{"formula": "CaPbF4", "sg": "R-3m", "case": "(0001) plane strained biaxially by -1%", "xc": "HSE06@PBE", "calculated band gap [eV]": 5.8}
{"formula": "SnMoO5", "sg": "Amm2", "case": "at p = 5 GPa", "xc": "r2SCAN+D3(BJ)", "calculated band gap [eV]": 0.0}
{"formula": "BST 50/50 (BaSrTi2O6)", "sg": "P4/mmm", "case": "at p = 3 GPa", "experimental value": "Ba0.5Sr0.5TiO3 (alloy, Pm-3m): optical gap 3.2 eV (film, spin-coated at 8000 rpm on Si(100), annealed 850 C, reflectance Tauc plot)", "xc": "AM05", "calculated band gap [eV]": 1.8}
{"formula": "TiNbN2", "sg": "P4/mmm", "xc": "LDA (VWN)", "calculated band gap [eV]": 0.0}
{"formula": "Pt2PdGe2", "sg": "Amm2", "case": "at p = 2.5 GPa", "xc": "DFT (LDA)", "calculated band gap [eV]": 0.0}
{"formula": "reidite (zirconium orthosilicate)", "case": "(100) plane strained biaxially by +1%", "experimental value": "unstrained ZrSiO4 (body-centred tetragonal, I41/amd): band gap 6.5 eV (approximate experimental value)", "xc": "DFT-PBEsol", "calculated band gap [eV]": 4.2}
{"formula": "rh-indium sesquioxide", "case": "applied [1-100]–[0001] shear of +4.5%", "experimental value": "unstrained In2O3 (corundum type, R-3c): band gap 3.0 eV (approximate)", "xc": "DFT-r2SCAN", "calculated band gap [eV]": 1.8}
{"formula": "NaAgS", "sg": "Pnma", "case": "at 8 GPa", "xc": "LDA (VWN)", "remark": "doubtful: the gap is so narrow that the bands may be crossed or inverted", "calculated band gap [eV]": 0.1}
{"formula": "titanic chloride (TiCl4)", "sg": "P2/c", "case": "(001) plane strained biaxially by -0.8%", "xc": "rev-vdW-DF2", "calculated band gap [eV]": 2.3}
{"formula": "Li2O", "sg": "Fm-3m", "case": "at 4.5 GPa", "experimental value": "Li2O (Fm-3m) at ambient pressure: band gap 8.0 eV", "xc": "GLLB-SC", "calculated band gap [eV]": 9.3}
{"formula": "Cd4Se3Te", "sg": "P3m1", "case": "[0001] axis strained uniaxially by +3%", "xc": "r2SCAN+SOC", "remark": "doubtful: the gap is so narrow that the bands may be crossed or inverted", "calculated band gap [eV]": 0.1}
{"formula": "HfZr3O8", "sg": "P-4m2", "case": "+3.6% axial strain along [001] at fixed cross-section", "xc": "HSE06@PBE", "calculated band gap [eV]": 6.2}
{"formula": "InGa2PBi2", "sg": "I-4m2", "xc": "PBEsol+D3(BJ)", "calculated band gap [eV]": 0.0}
{"formula": "A15 Ta3Si", "experimental value": "band gap 0 eV (A15, a metal, no gap)", "xc": "LAK", "calculated band gap [eV]": 0.0}
{"formula": "W3MoO12", "sg": "I4mm", "case": "(001) plane strained biaxially by +1%", "xc": "GLLB-SC", "calculated band gap [eV]": 1.8}
{"formula": "Si2GeSn", "sg": "P3m1", "xc": "RPBE", "calculated band gap [eV]": 0.0}
{"formula": "thallium cadmium triiodide (TlCdI3)", "sg": "Cmcm", "xc": "DFT-r2SCAN", "calculated band gap [eV]": 2.5}
{"formula": "SnGeSeTe", "sg": "Pmc21", "case": "+2% equibiaxial strain in (100), other strain components zero", "xc": "rev-vdW-DF2", "calculated band gap [eV]": 0.3}
{"formula": "GeSiO4", "sg": "P21/c", "xc": "HSE06@PBE", "calculated band gap [eV]": 4.7}
{"formula": "Zr3TiN2", "sg": "Pm", "case": "+2.4% equibiaxial strain in (010), other strain components zero", "xc": "rev-vdW-DF2", "calculated band gap [eV]": 0.0}
{"formula": "kyawthuite (bismuth antimonate)", "case": "(001) plane strained biaxially by +1%", "xc": "HSE06@PBE", "remark": "doubtful: the k-points may have missed a band edge, or a crossing of bands", "calculated band gap [eV]": 4.1}
{"formula": "Nb2CIn MAX phase", "sg": "P63/mmc", "experimental value": "band gap 0 eV (a metal, no gap)", "xc": "vdW-DF-cx", "calculated band gap [eV]": 0.0}
{"formula": "Pb3S2Se", "sg": "P-3m1", "xc": "DFT (LDA)", "remark": "doubtful: the gap is so narrow that the bands may be crossed or inverted", "calculated band gap [eV]": 0.0}
{"formula": "Sb2SSeTe", "case": "two-dimensional (2D) nanosheet", "xc": "HSE06@PBE", "remark": "doubtful: the step to a band edge, which was taken from another method's bands, may not hold here", "calculated band gap [eV]": 1.3}
{"formula": "La2SSe2", "sg": "P-6m2", "case": "-1.5% equibiaxial strain in (10-10), other strain components zero", "xc": "HSE06@PBE", "calculated band gap [eV]": 2.2}
{"formula": "thallium(I) metavanadate (TlVO3)", "sg": "Pbcm", "xc": "DFT (LDA)", "calculated band gap [eV]": 2.7}
{"formula": "GeSiC2", "sg": "P-6m2", "xc": "PBE0@PBE", "calculated band gap [eV]": 2.7}
{"formula": "In2Al4Sb3As3", "sg": "Cm", "xc": "DFT-r2SCAN", "calculated band gap [eV]": 0.7}
{"formula": "hafnium titanate (HfTiO4)", "sg": "P-4m2", "case": "at p = 20 GPa", "experimental value": "HfTiO4 (orthorhombic, Pbcn): optical gap 3.42 eV (film, annealed, indirect allowed transition, XPS Hf:Ti 0.38:0.62, optical absorption)", "xc": "DFT-HSE06", "calculated band gap [eV]": 4.0}
{"formula": "Zn5Se4Te", "sg": "I-4m2", "xc": "DFT (LDA)", "calculated band gap [eV]": 1.2}
{"formula": "Cs2Ge2Cl3Br3", "sg": "Cm", "case": "at p = 0.5 GPa", "xc": "HSE06@PBE", "calculated band gap [eV]": 1.1}
{"formula": "ZnC2Se2", "sg": "Pc", "xc": "DFT-PBEsol", "calculated band gap [eV]": 0.0}